{"formula": "AgCuSn2", "sg": "Pnnm", "xc": "RPBE", "formation energy from the elements [eV atom⁻¹]": 0.05}
{"formula": "YSc₂N₃", "sg": "No. 164", "case": "+1% biaxial strain in the (0001) plane", "xc": "LDA (VWN)", "N(E) within ~0.4 eV of EF [states/eV per atom]": 0.042}
{"formula": "GaSbSe₃", "sg": "No. 71", "xc": "PBE", "N(E) within ~0.2 eV of EF [states/eV per atom]": 0.309}
{"formula": "CuMnP₂O₈", "sg": "No. 11", "xc": "r²SCAN", "maximum local spin moment [μB]": 3.710}
{"formula": "ScSi2NbO8", "sg": "I-4m2", "xc": "RPBE", "effective mass of electrons [m_e]": 2.01}
{"formula": "TiSn₂", "sg": "No. 140", "xc": "PET-OMat-S (machine-learned potential)", "volume per atom [Å3/atom]": 22.8}
{"formula": "MgAlGaO₄", "sg": "No. 74", "xc": "HSE06@PBE", "computed minimum direct band gap [eV]": 5.694}
{"formula": "ZnMn₂Te₄", "sg": "No. 227", "case": "-0.75% biaxial strain in the (111) plane", "xc": "PBE", "volume per atom [Å3/atom]": 26.9}
{"formula": "LiAsI4", "sg": "C2/m", "xc": "PET-OMAD-S+D3(BJ) (machine-learned potential)", "formation energy from the elements [eV atom⁻¹]": -0.88}
{"formula": "Ga3AlN4", "sg": "P3m1", "case": "-1.2% biaxial strain in the (10-10) plane", "xc": "PBEsol", "energy relative to the unstrained structure [meV per atom]": 4.065, "average in-plane normal stress (+ tensile, − compressive) [GPa]": -4.805}
{"formula": "VMnN", "sg": "No. 109", "case": "+4.5% uniaxial strain along [100], other dimensions held", "xc": "PBE", "remark": "doubtful", "mean distance to the closest neighbouring atom [Å]": 1.928, "minimum first-shell coordination distance d_min of Mn [Å]": 1.952, "maximum first-shell Mn–neighbour separation r_max [Å]": 2.079}
{"formula": "chromium diselenide", "sg": "No. 227", "xc": "rev-vdW-DF2", "volumetric mass density [g cm⁻³]": 5.734, "mean distance to the closest neighbouring atom [Å]": 2.481, "length of lattice vector a [Å]": 9.909, "closest interatomic contact involving chromium [Å]": 2.481}
{"formula": "ordered W₀.₅Mo₀.₅Se₂", "case": "sheet, +2.4% uniaxial strain along a shortest lattice vector", "xc": "GFN1-xTB (tight binding)", "remark": "without LO-TO splitting", "highest phonon wavenumber at q = 0 (without LO–TO splitting) [cm⁻¹]": 305}
{"formula": "In3GaSe2S2", "sg": "P3m1", "case": "+1.5% biaxial strain in the (0001) plane", "xc": "PBE+D3(BJ)", "energy relative to the unstrained structure [meV per atom]": 2.796, "average in-plane normal stress (+ tensile, − compressive) [GPa]": 1.240}
{"formula": "Al3PAs2", "sg": "P3m1", "case": "on the lattice of Ga3PAs2", "xc": "r²SCAN+D3(BJ)", "effective mass of electrons [m_e]": 0.33}
{"formula": "ordered Ga₀.₅Al₀.₅Sb", "sg": "No. 8", "xc": "LDA", "minimum first-shell coordination distance d_min of Sb [Å]": 2.618, "maximum first-shell Sb–neighbour separation r_max [Å]": 2.662}
{"formula": "Rb2ScAgCl6", "sg": "P4/mmm", "xc": "PET-OMat-S (machine-learned potential)", "formation energy from the elements [eV atom⁻¹]": -1.91}
{"formula": "Lu2Bi2AsCl", "sg": "P3m1", "xc": "LDA", "N(E) within ~0.4 eV of EF [states/eV per atom]": 0.627}
{"formula": "ordered Ca₀.₅Sr₀.₅TiO₃", "sg": "No. 225", "xc": "rigid-ion Morse (force field)", "remark": "without LO-TO splitting", "highest phonon wavenumber at q = 0 (without LO–TO splitting) [cm⁻¹]": 899}
{"formula": "Ni₂AuSn", "sg": "No. 216", "xc": "WC", "volume per atom [Å3/atom]": 14.7}
{"formula": "germanium(II) sulfide", "sg": "No. 160", "measured": "GeS (Pnma): volume 20.54 Å³/atom (diffraction)", "xc": "PBE", "volume per atom [Å3/atom]": 21.1}
{"formula": "CsAgF3 perovskite", "sg": "I4/mcm", "case": "+0.75% uniaxial strain along [110]", "xc": "PBE", "N(E) within ~0.2 eV of EF [states/eV per atom]": 0.219, "energy relative to the unstrained structure [meV per atom]": 0.010, "uniaxial stress (+ tensile, − compressive) [GPa]": -0.001}
{"formula": "Co₃Au", "sg": "No. 221", "xc": "LDA", "N(E) within ~0.2 eV of EF [states/eV per atom]": 1.087, "⟨vF⟩ [10⁵ m/s]": 3.435, "spin polarization near EF [%]": -74.32, "maximum local spin moment [μB]": 1.613}
{"formula": "ordered W₀.₅Mo₀.₅O₃", "sg": "No. 74", "case": "at 6 GPa", "xc": "r²SCAN", "computed band gap [eV]": 0.51}
{"formula": "ordered Sn₀.₁Si₀.₄Ge₀.₅", "sg": "No. 160", "case": "+1.6% uniaxial strain along [0001], other dimensions held", "xc": "PBEsol", "mean distance to the closest neighbouring atom [Å]": 2.435, "minimum first-shell coordination distance d_min of Sn [Å]": 2.554, "maximum first-shell Sn–neighbour separation r_max [Å]": 2.667}
{"formula": "Co₆PdNi", "sg": "No. 6", "case": "-3% biaxial strain in the (001) plane", "xc": "PBEsol", "maximum first-shell Co–neighbour separation r_max [Å]": 2.592, "strain along the (001) plane normal [%]": 1.786}
{"formula": "Hf₂ZrNbO₈", "sg": "No. 115", "case": "-1.2% biaxial strain in the (001) plane", "xc": "PET-OMat-S (machine-learned potential)", "energy relative to the unstrained structure [meV per atom]": 5.526, "average in-plane normal stress (+ tensile, − compressive) [GPa]": -6.680}
{"formula": "CsCNSe", "sg": "No. 62", "xc": "PBEsol", "effective mass of electrons [m_e]": 0.84}
{"formula": "Ru₂IrNi", "sg": "No. 10", "case": "at 5 GPa", "xc": "PBEsol", "computed band gap [eV]": 0.00}
{"formula": "Cr2CN", "sg": "P4/mmm", "xc": "PBE", "remark": "not the ground state", "computed band gap [eV]": 0.00}
{"formula": "anatase-type tin(IV) oxide", "case": "-1.5% biaxial strain in the (100) plane", "measured": "unstrained SnO2 (P42/mnm): static permittivity 9 (ceramic)", "xc": "PBEsol", "static k value": 9.4}
{"formula": "germanium disulphide-II", "case": "-1.5% biaxial strain in the (110) plane", "xc": "PBE0@PBE", "computed minimum direct band gap [eV]": 4.407}